Formula; Space group; System; Theory; Result; expt.
YCuS2; P2/m, no. 10; -; r2SCAN meta-GGA; volume 20.4 Å³/atom; YCuS2 (Pnma): volume 21.06 Å³/atom (diffraction)
Ni2PdSn; Cmcm, no. 63; -; MACE-MPA-0 (machine-learned potential); "shear modulus (Hill average) 49.55 GPa; Young's modulus (Hill average) 133.8 GPa; Poisson's ratio (Hill average) 0.351; longitudinal speed of sound in a polycrystal 4.627 km/s; transverse speed of sound in a polycrystal 2.219 km/s; elastic Debye temperature 307.2 K"; -
OsAs4; C2221, no. 20; -; GGA-PBEsol; bulk modulus 131 GPa; -
Li2YScS4; P2/m; -; r2SCAN meta-GGA; "hole mass (harmonic mean over directions) 0.788 m_e; highest zone-centre vibration of the computed cell 342.1 cm⁻¹"; -
CaGa2O4 (calcium gallate); Fd-3m, no. 227; -; r2SCAN meta-GGA; "lowest optical phonon at the zone centre (negative if imaginary) 144.4 cm⁻¹; mean lattice thermal conductivity at 300 K 6.658 W/(m K); mean lattice thermal conductivity at 300 K with a single isotope of each element 6.677 W/(m K)"; -
Co3Ni; Pm-3m, no. 221; at 1.5 gigapascals; PET-OMat-S (machine-learned potential); volume 10.7 Å³/atom; -
CsK2Bi; Fm-3m; -; DD-RSH-CAM; theoretical band gap 0.87 eV; -
Sn2ZrF8; C2/m, no. 12; -; DFT-LDA; hole mass (harmonic mean over directions) 0.926 m_e; -